Computed values

Within r2SCAN, Reuss's bound at 300 K, Li₅NdB₁₆O₂₈ (P1, No. 1) is found to have a Reuss bulk modulus at 300 K by r2SCAN of 50.3 GPa.
Within r2SCAN+rVV10, gallium(III) sulfide (C2/m, No. 12) is found to have a formation energy of -0.7 eV/atom. Measurements on Ga2S3 (Cc) find a formation enthalpy of -516 kJ/mol, or -1.07 eV/atom (298 K, thermochemical tables).
Within r²SCAN, cesium lead carbonate fluoride (P6̄m2, No. 187) is found to have a density of 5.50 g/cm³, an energy above competing phases of -22 meV/atom and a cohesive energy of 4.86 eV/atom.
Within r²SCAN, silver indium telluride (R3̄m, No. 166) is found to have a calculated band gap of 0.0 eV. Experiment gives AgInTe2 (I-42d) a band gap of 0.95 eV (photoconductivity).
Within r²SCAN, KCuS (Pnma, No. 62) is found to have a magnetic moment of 0.0 μB/atom.
Pt3Pb2Se2 (Pmmn) was studied in r2SCAN+rVV10, where its width of the hyperbolic range of photon energy equals 0.00 eV, its chroma C* equals 2, its lightness L* equals 76, its redness a* equals -2, its yellowness b* equals 1 and its least plasma energy over polarisations equals 2.33 eV.
Zr₆CoAl₂ (P6̄2m, No. 189) was studied in r²SCAN (remark: the magnetic order is undecided), where its largest atomic moment equals 0.11 μB, its magnetisation equals 0.08 T, its size of the spin polarisation at Fermi level equals 12 % and its lead of parallel spins over the best other order equals 2 meV per magnetic atom.
Within r²SCAN, TaMoS4 (Pmma) is found to have a least plasma energy over polarisations of 0.65 eV, a share of sunlight that a flat surface absorbs of 68 %, a plasmonic quality −ε1/ε2 at 633 nm of 0.00, a reflectance at 633 nm of 31 % and a transmittance of daylight through a film 10 nm thick of 48 %.
Within r2SCAN+rVV10, CaY₂Te₃ (P3̄m1, No. 164) is found to have a volume of 30 Å³/atom.
YScS₃ (Cmcm, No. 63) (gap: HSE06, wavelength: 589, thickness: 500) was studied in PBEsol with independent particles and HSE06's gap, at long wavelengths, where its long-wave refractive index by independent particles equals 2.85 and its long-wave birefringence by independent particles equals 0.085.
cubic lithium zinc antimonide (temperature: 300) was studied in self-consistent phonons (a learned potential corrected by r2SCAN, on DFT's structure as the potential relaxed it when warm), where its lowest static frequency in the superlattice at 300 K by SCPH in a potential corrected to r2SCAN equals 38 cm⁻¹, its static frequency of the softest mode that doubles the cell at 300 K by SCPH in a potential corrected to r2SCAN equals 41 cm⁻¹, its static frequency of the lowest optical mode at Γ at 300 K by SCPH in a potential corrected to r2SCAN equals 142 cm⁻¹, its static frequency of the lowest optical mode at Γ, if it's polar, at 300 K by SCPH in a potential corrected to r2SCAN equals 142 cm⁻¹, its anharmonicity σ at 300 K by SCPH in a potential corrected to r2SCAN equals 0.30 and its volume at 300 K by SCPH in a potential corrected to r2SCAN equals 21.65 Å³ per atom.
lithium disilicate (Ccc2, No. 37) was studied in HSE, where its calculated band gap equals 7.2 eV.